{"compound": "ordered Hf0.25Zr0.5Ti0.25O2", "space_group": "Cm, #8", "system": "uniaxial strain ε = -3.6% along [100]", "method": "DFT-r2SCAN", "cell parameter a [Å]": 10.69, "unit cell dimension b [Å]": 3.986, "cell parameter along the c axis [Å]": 7.946, "mass density [g/cm^3]": 5.565, "⟨dNN⟩ [Å]": 2.009, "minimum distance from Ti to its nearest neighbors [Å]": 1.945}
{"compound": "ordered ZnS0.5Se0.5", "space_group": "P3m1, #156", "system": "biaxially strained by -1.2% in the (0001) plane", "method": "DFT-PBEsol", "cell parameter a [Å]": 3.836, "cell parameter along the c axis [Å]": 19.22, "mass density [g/cm^3]": 4.918, "⟨dNN⟩ [Å]": 2.339, "minimum distance from Se to its nearest neighbors [Å]": 2.396, "distance from Se to its farthest first-shell neighbor [Å]": 2.441}
{"compound": "TiTaO4", "space_group": "P-4m2", "system": "at 12 GPa", "method": "DFT-PBEsol", "cell parameter a [Å]": 3.415, "cell parameter along the c axis [Å]": 4.902, "mass density [g/cm^3]": 8.508, "⟨dNN⟩ [Å]": 1.973, "minimum distance from Ti to its nearest neighbors [Å]": 1.978, "distance from Ti to its farthest first-shell neighbor [Å]": 1.978}
{"compound": "NbMoS4", "system": "2D slab", "method": "DFT-PBEsol", "cell parameter a [Å]": 3.233, "unit cell dimension b [Å]": 5.603, "⟨dNN⟩ [Å]": 2.410, "vertical height h between the lowest and highest atoms [Å]": 3.117}
{"compound": "Lu3Fe4Sn4", "space_group": "Immm, #71", "method": "DFT-PBE", "cell parameter a [Å]": 4.497, "unit cell dimension b [Å]": 7.044, "cell parameter along the c axis [Å]": 13.93}
{"compound": "YSc2In2N5", "space_group": "R3m, #160", "method": "DFT-PBE", "cell parameter a [Å]": 3.327, "cell parameter along the c axis [Å]": 39.87, "mass density [g/cm^3]": 6.237, "⟨dNN⟩ [Å]": 2.312}
{"compound": "ordered In0.5Ga0.25Al0.25As", "space_group": "Pmm2, #25", "system": "biaxially strained by +1.5% in the (100) plane", "method": "DFT-PBE", "cell parameter a [Å]": 4.174, "unit cell dimension b [Å]": 4.278, "cell parameter along the c axis [Å]": 12.13, "mass density [g/cm^3]": 4.800, "⟨dNN⟩ [Å]": 2.578, "minimum distance from In to its nearest neighbors [Å]": 2.661}
{"compound": "Hf6ZrN7", "space_group": "C2/m", "method": "DFT-r2SCAN", "cell parameter a [Å]": 10.62, "unit cell dimension b [Å]": 3.190, "cell parameter along the c axis [Å]": 9.609, "mass density [g/cm^3]": 12.92, "⟨dNN⟩ [Å]": 2.243, "angle β between the conventional lattice vectors a and c [deg]": 95.66}
{"compound": "Ni3Pd", "space_group": "Cmmm, #65", "system": "8 GPa", "method": "DFT-PBE", "cell parameter a [Å]": 2.633, "unit cell dimension b [Å]": 4.291, "cell parameter along the c axis [Å]": 8.392, "mass density [g/cm^3]": 9.894, "⟨dNN⟩ [Å]": 2.415, "minimum distance from Ni to its nearest neighbors [Å]": 2.381}
{"compound": "TaWCN", "space_group": "R3m", "system": "-1.5% uniaxial strain along [0001]", "method": "DFT-PBEsol", "cell parameter a [Å]": 3.131, "cell parameter along the c axis [Å]": 14.98, "mass density [g/cm^3]": 15.30, "⟨dNN⟩ [Å]": 2.137, "minimum distance from C to its nearest neighbors [Å]": 2.083, "distance from C to its farthest first-shell neighbor [Å]": 2.166}
{"compound": "ordered GaTe0.25Se0.5S0.25", "space_group": "P3m1, #156", "system": "P3m1 chemical order, 0% hetero-pairs", "method": "PBE+D3(BJ)", "cell parameter a [Å]": 3.812, "cell parameter along the c axis [Å]": 15.84, "mass density [g/cm^3]": 4.968, "⟨dNN⟩ [Å]": 2.466}
{"compound": "Ba2TiTaO6", "space_group": "P4/mmm, #123", "method": "DFT-PBE", "cell parameter a [Å]": 4.075, "cell parameter along the c axis [Å]": 8.172, "mass density [g/cm^3]": 7.334, "⟨dNN⟩ [Å]": 2.185, "minimum distance from Ba to its nearest neighbors [Å]": 2.806, "distance from Ba to its farthest first-shell neighbor [Å]": 2.967}
{"compound": "hcp Ag", "space_group": "P63/mmc", "method": "DFT-PBEsol", "cell parameter a [Å]": 2.849, "cell parameter along the c axis [Å]": 4.736, "mass density [g/cm^3]": 10.76, "⟨dNN⟩ [Å]": 2.849, "lab value": "a = 2.93, c = 4.79 Å (diffraction); Ag (Fm-3m): density = 10.5 g/cm³ (pure)"}
{"compound": "Al3GaH12", "space_group": "R-3m", "method": "DFT-r2SCAN", "cell parameter a [Å]": 6.378, "cell parameter along the c axis [Å]": 15.72, "mass density [g/cm^3]": 1.464, "⟨dNN⟩ [Å]": 1.713}
{"compound": "SnSiO4", "space_group": "I-4", "method": "DFT-PBEsol", "cell parameter a [Å]": 5.260, "cell parameter along the c axis [Å]": 7.750, "mass density [g/cm^3]": 3.265, "⟨dNN⟩ [Å]": 1.686, "minimum distance from O to its nearest neighbors [Å]": 1.635, "distance from O to its farthest first-shell neighbor [Å]": 1.635}
{"compound": "Pb3NiRhO6", "space_group": "R-3c, #167", "method": "PBE+U", "cell parameter a [Å]": 10.05, "cell parameter along the c axis [Å]": 10.96}
{"compound": "Ti3V3C2N4", "space_group": "C2/m", "system": "+2.4% biaxial strain in the (001) plane", "method": "DFT-PBE", "cell parameter a [Å]": 10.14, "unit cell dimension b [Å]": 3.047, "cell parameter along the c axis [Å]": 8.328, "mass density [g/cm^3]": 5.385, "⟨dNN⟩ [Å]": 2.040, "minimum distance from Ti to its nearest neighbors [Å]": 2.044}
{"compound": "Hf6CoBi2", "space_group": "P-62m", "system": "+3% biaxial strain in the (0001) plane", "method": "DFT-PBE", "cell parameter a [Å]": 8.100, "cell parameter along the c axis [Å]": 3.515, "mass density [g/cm^3]": 12.87, "⟨dNN⟩ [Å]": 2.855, "minimum distance from Hf to its nearest neighbors [Å]": 2.588, "strain component in the direction normal to (0001) [%]": -3.170, "lab value": "unstrained Hf6CoBi2 (P-62m): a = 7.778, c = 3.626 Å (polycrystal, powder XRD)"}
{"compound": "Bi2ScFeO6", "space_group": "R3, #146", "method": "DFT-PBEsol", "cell parameter a [Å]": 5.644, "cell parameter along the c axis [Å]": 14.07, "mass density [g/cm^3]": 7.891, "⟨dNN⟩ [Å]": 2.060, "minimum distance from Sc to its nearest neighbors [Å]": 2.039, "distance from Sc to its farthest first-shell neighbor [Å]": 2.181}
{"compound": "IrCoNiSi6", "space_group": "I4mm", "system": "+1.5% biaxial strain in the (001) plane", "method": "DFT-PBE", "cell parameter a [Å]": 3.927, "cell parameter along the c axis [Å]": 16.48, "mass density [g/cm^3]": 6.252, "⟨dNN⟩ [Å]": 2.368, "minimum distance from Co to its nearest neighbors [Å]": 2.332, "distance from Co to its farthest first-shell neighbor [Å]": 2.373}
{"compound": "SrAg2Hg", "space_group": "Cmcm, #63", "system": "uniaxial strain ε = +1.2% along [001]", "method": "DFT-PBE", "cell parameter a [Å]": 4.836, "unit cell dimension b [Å]": 11.19, "cell parameter along the c axis [Å]": 7.524, "mass density [g/cm^3]": 8.225, "⟨dNN⟩ [Å]": 2.996, "minimum distance from Sr to its nearest neighbors [Å]": 3.316}
{"compound": "Ca3Ga", "space_group": "Fm-3m", "system": "at 4 GPa", "method": "DFT-r2SCAN", "cell parameter a [Å]": 7.535, "mass density [g/cm^3]": 2.949, "⟨dNN⟩ [Å]": 3.263, "minimum distance from Ca to its nearest neighbors [Å]": 3.263, "distance from Ca to its farthest first-shell neighbor [Å]": 3.263, "dilatation ΔV/V [%]": -11.77}
{"compound": "BiSb5Te9", "space_group": "Cm, #8", "system": "biaxially strained by -1.2% in the (001) plane", "method": "PBE+D3(BJ)", "cell parameter a [Å]": 22.04, "unit cell dimension b [Å]": 4.239, "cell parameter along the c axis [Å]": 11.23, "mass density [g/cm^3]": 6.910, "⟨dNN⟩ [Å]": 3.024, "minimum distance from Te to its nearest neighbors [Å]": 2.979}
{"compound": "ordered Hg0.25Zn0.75Te", "space_group": "P3m1, #156", "system": "biaxially strained by -1.5% in the (11-20) plane", "method": "DFT-r2SCAN", "cell parameter a [Å]": 4.353, "cell parameter along the c axis [Å]": 14.29, "mass density [g/cm^3]": 6.334, "⟨dNN⟩ [Å]": 2.650, "minimum distance from Zn to its nearest neighbors [Å]": 2.619, "distance from Zn to its farthest first-shell neighbor [Å]": 2.676}
{"compound": "Fe3CoPt3Ni5", "space_group": "Pmm2, #25", "method": "DFT-PBEsol", "cell parameter a [Å]": 3.610, "unit cell dimension b [Å]": 3.613, "cell parameter along the c axis [Å]": 10.95, "mass density [g/cm^3]": 12.85, "⟨dNN⟩ [Å]": 2.554, "minimum distance from Fe to its nearest neighbors [Å]": 2.554}
{"compound": "ordered Sn0.5Ge0.5Sb2Te4", "system": "2D slab, uniaxial strain of -1% parallel to the shortest primitive vector", "method": "DFT-PBE", "cell parameter a [Å]": 4.279, "unit cell dimension b [Å]": 7.525, "⟨dNN⟩ [Å]": 3.018, "vertical height h between the lowest and highest atoms [Å]": 11.06, "minimum distance from Sb to its nearest neighbors [Å]": 2.992, "distance from Sb to its farthest first-shell neighbor [Å]": 3.247}
{"compound": "ordered AgBiSe1.75S0.25", "space_group": "R3m, #160", "method": "DFT-PBEsol", "cell parameter a [Å]": 8.228, "cell parameter along the c axis [Å]": 19.20, "mass density [g/cm^3]": 8.195, "⟨dNN⟩ [Å]": 2.810}
{"compound": "Ta2NbN3", "space_group": "Ima2, #46", "method": "DFT (LDA)", "cell parameter a [Å]": 5.750, "unit cell dimension b [Å]": 8.930, "cell parameter along the c axis [Å]": 5.158, "mass density [g/cm^3]": 12.46, "⟨dNN⟩ [Å]": 2.062}
{"compound": "cubic caesium tin bromide", "method": "DFT-PBE", "cell parameter a [Å]": 5.910, "mass density [g/cm^3]": 3.952, "⟨dNN⟩ [Å]": 3.200, "minimum distance from Cs to its nearest neighbors [Å]": 4.179, "distance from Cs to its farthest first-shell neighbor [Å]": 4.179, "lab value": "a = 5.803 Å (cubic perovskite, 300 K, powder XRD)"}
{"compound": "GaBNAs", "space_group": "P-6m2, #187", "system": "1 GPa", "method": "r2SCAN+D3(BJ)", "cell parameter a [Å]": 3.261, "cell parameter along the c axis [Å]": 7.254, "mass density [g/cm^3]": 4.213, "⟨dNN⟩ [Å]": 1.882, "minimum distance from B to its nearest neighbors [Å]": 1.882, "distance from B to its farthest first-shell neighbor [Å]": 1.882}
{"compound": "ordered W0.5Mo0.5Se0.75S0.25Te", "system": "2D slab", "method": "DFT-r2SCAN", "cell parameter a [Å]": 6.840, "unit cell dimension b [Å]": 11.85, "⟨dNN⟩ [Å]": 2.556, "vertical height h between the lowest and highest atoms [Å]": 3.515, "minimum distance from Te to its nearest neighbors [Å]": 2.707, "distance from Te to its farthest first-shell neighbor [Å]": 2.722}
{"compound": "BiFeO3 (bismuth iron oxide)", "space_group": "R3m, #160", "method": "DFT-PBE", "cell parameter a [Å]": 5.667, "cell parameter along the c axis [Å]": 7.172, "mass density [g/cm^3]": 7.813, "⟨dNN⟩ [Å]": 1.982, "lab value": "BiFeO3 (rhombohedral R3c): density = 8.33 g/cm³ (powder, X-ray density, XRD Rietveld)"}